First-principles data

We ran r2SCAN meta-GGA on Cu substituting for Pd in HfPtPd2 (P4/mmm) (12.5% Cu) and found that its lattice constant a is 3.943 Å, its lattice constant c is 4.063 Å, its mean distance from the doped site to its 12 nearest neighbours is 2.800 Å and its change in volume per atom is -0.511 %.

We ran HSE06 hybrid DFT on a (001)-oriented LaPb surface (I4_1/amd) (thickness t = 16.6 Å) and found that its calculated band gap is 0.00 eV.

When the (100) surface of VRu4Ge3 (I4/mmm) (10.6 Å film) is calculated with HSE06 hybrid DFT (remark: doubtful: it includes the strain energy of another functional's geometry), the surface energy is 1.78 J/m2.

When a neutral S vacancy in Ga2SSe2 (I4_1md) (30-atom supercell) is calculated with HSE06 hybrid DFT, the mean outward shift of the defect site's first shell of neighbours is -0.173 Å and the largest shift of a host atom is 0.189 Å.

We ran r2SCAN meta-GGA on a neutral N vacancy (site 8 of 8) in Al2Ga3In3N8 (Pm) (32-atom supercell) and found that its mean outward shift of the defect site's first shell of neighbours is 0.020 Å and its largest shift of a host atom is 0.377 Å.

We ran SevenNet-0 (machine-learned potential) on Al-site Hg in AlMgRhZr (F-43m) (1/8 substitution) and found that its substitution energy is 0.99 eV.

When a neutral Sc vacancy in YSc2Pt9 (P4/mmm) (24-atom cell) is calculated with HSE06 hybrid DFT, the density of states within about 0.4 eV of the Fermi level is 0.623 states/eV per atom.

We ran r2SCAN meta-GGA on Y2Ni7 (R-3m) and found that its lattice constant a is 4.897 Å, its lattice constant c is 35.92 Å, its density is 7.862 g/cm³, its mean distance to the nearest neighbour is 2.505 Å and its mean distance from Y to its 16 nearest neighbours is 3.001 Å. Measurements on Y2Ni7 (R-3m) find a = 4.952, c = 36.23 Å (rhombohedral Gd2Co7 type, hexagonal setting, powder XRD).

We ran DFT (PBEsol) on S-site Br in Cu2GeS2Te2Zn (C2) (1/8 substitution) (remark: doubtful: the moment doesn't fit the electron count, so bands are partly filled on this k-mesh) and found that its net spin moment of the cell is 0.661 μB and its largest spin moment on one atom is 0.089 μB.

We ran HSE06 hybrid DFT on Ni-site As in delta-Al3Ni2 (1/18 substitution) and found that its substitution energy is 2.07 eV.

When a nanosheet of Hf4S4Se6Zr (Cm) (2 ML) is calculated with optB88-vdW, the electron affinity is 5.34 eV.

When the (010) surface of Sc6Sb5Se (C2/m) (18.3 Å film) is calculated with SOGGA, the work function is 4.11 eV.

When a (110)-oriented ordered IrIn0.2Ga0.8 surface (P4/mmm) (thickness t = 4.2 Å) is calculated with r2SCAN meta-GGA, the work function is 4.79 eV.

We ran HSE12s on CaAuAs (P-6m2) and found that its calculated band gap is 0.00 eV.

When neutral Zn on the Mg site (site 1 of 2) in MgO4SiZn (C2/m) (28 atoms per supercell, pure elements as reference) is calculated with r2SCAN meta-GGA, the formation energy is 3.07 eV.

When Au-site Pb (site 2 of 2) in Au3O6Tl (C2/m) (1/9 substitution) is calculated with rVV10, the net spin moment of the cell is 0.993 μB and the largest spin moment on one atom is 0.191 μB.

We ran PET-OMAD-S (machine-learned potential) on PPt6Y2 (R-3m) and found that its elastic constant C44 is 57.99 GPa, its Poisson's ratio (Hill average) is 0.338, its longitudinal speed of sound in a polycrystal is 4.292 km/s, its transverse speed of sound in a polycrystal is 2.122 km/s and its elastic Debye temperature is 275.4 K.

When a neutral Al vacancy (site 3 of 3) in Al4La2MgZn3 (P-4m2) (30-atom supercell) is calculated with HSE06 hybrid DFT, the density of states within about 0.4 eV of the Fermi level is 0.341 states/eV per atom.

We ran r2SCAN meta-GGA on ordered InP0.125As0.875 (Amm2) and found that its lattice constant a is 4.304 Å, its lattice constant b is 17.21 Å and its lattice constant c is 12.15 Å.

We ran DFT (PBEsol) on O-site Cl (2-fold site) in K3O8V2Y (P-3m1) (dopant: Cl, 4.17%) and found that its net spin moment of the cell is 1.002 μB and its largest spin moment on one atom is 0.799 μB.

We ran AM05 on Ba-site Sr (next to 6 Au and 12 Pt) in Au5Ba2Pt5 (Pmmm) (1/4 substitution) (remark: doubtful: it includes the strain energy of another functional's geometry) and found that its substitution energy is -0.08 eV.

When a (11-20)-oriented FeIr2Pd surface (R3m) (thickness t = 5.4 Å) is calculated with HSE06 hybrid DFT, the calculated band gap is 0.00 eV.

We ran HSE06 hybrid DFT on Ir-site Ni in Al2HfIr (Cmcm) (1/8 substitution) and found that its substitution energy is 0.91 eV.

We ran r²SCAN+D3(BJ) on a sheet of HfW2O8 (P-3m1) (2 layers) and found that its ionization energy is 9.36 eV.